DFT results

| Compound | Symmetry | Theory | Result | observed |
|---|---|---|---|---|
| ScMgCsTeSe$_2$ | Cmcm | r2SCAN+rVV10 | magnetic moment 0.0 Bohr magnetons per atom | - |
| Cr$_2$NiGeO$_6$ | R3 | r2SCAN+U | modulus of rigidity 121 GPa; Young's modulus E 308 GPa | - |
| Tl4CaTe3 | I4/mcm | r2SCAN+rVV10 | atomic volume 32 Å3/atom | - |
| Co$_4$HfMg | F$\bar{4}$3m | GGA-PBE | mass density 9.13 g/cm3; decomposition energy ΔE$_d$ (compound minus competing phases) -34 meV/atom; atomization energy per atom 4.90 eV atom⁻¹; DOS at the Fermi level 1.19 per eV per atom | - |
| Os$_2$W$_2$Ta$_5$ | C2/m | GGA-PBE | mass density 18.17 g/cm3; decomposition energy ΔE$_d$ (compound minus competing phases) 22 meV/atom; atomization energy per atom 8.51 eV atom⁻¹; DOS at the Fermi level 0.40 per eV per atom | - |
| yttrium borate | P6$_3$22 | r²SCAN | atomic volume 12 Å3/atom | YBO3 (Cmcm): volume = 10.89 Å³/atom (diffraction) |
| NaKSiO$_3$ | P31m | r²SCAN | mass density 2.53 g/cm3; decomposition energy ΔE$_d$ (compound minus competing phases) 110 meV/atom; atomization energy per atom 4.95 eV atom⁻¹ | - |
| Al$_4$BaTe$_7$ | Pmn2$_1$ | DD-r2SCANH with spin-orbit coupling | theoretical band-gap energy 2.4 eV | - |